r2SCAN+rVV10 gives trigonal lead zinc telluride PbZnTe2 (P3m1) a volume of 35.8 Å³/atom.

optB88-vdW predicts that trigonal MoSSe (P3m1) has a volume of 19.6 Å³/atom.

DFT (r2SCAN) gives TaPtAl2 (I4/mmm) a volume of 15.6 Å³/atom.

SevenNet-l3i5 (machine-learned potential) gives rhombohedral lithium manganese oxide Li8MnO6 (R-3) (pressure: 2.5 GPa) a volume of 8.1 Å³/atom.

r2SCAN+rVV10 predicts that Ru (Fm-3m) has a volume of 13.5 Å³/atom. Measurements on Ru (P63/mmc) find a volume of 13.55 Å³/atom (diffraction).

DFT (PBEsol) predicts that orthorhombic NbPSe (Immm) has a volume of 17.0 Å³/atom. Measurements on NbPSe (Immm) find a volume of 17.15 Å³/atom (diffraction).

DFT (PBE) gives rhombohedral BrO3Rb (R3m) a volume of 19.8 Å³/atom.

DFT (PBE) gives monoclinic CoGe2Ni3Si2 (Pm) a volume of 12.9 Å³/atom.